Computed values

Measurements on Co3S4 (Fd-3m) find a volume of 14.84 Å³/atom (diffraction). When linnaeite (Co3S4) is calculated with PBE, the atomic volume is 14.3 Å^3/atom. When InGaO2 [P-6m2] is calculated with PBE+D3(BJ), the atomic volume is 14.9 Å^3/atom.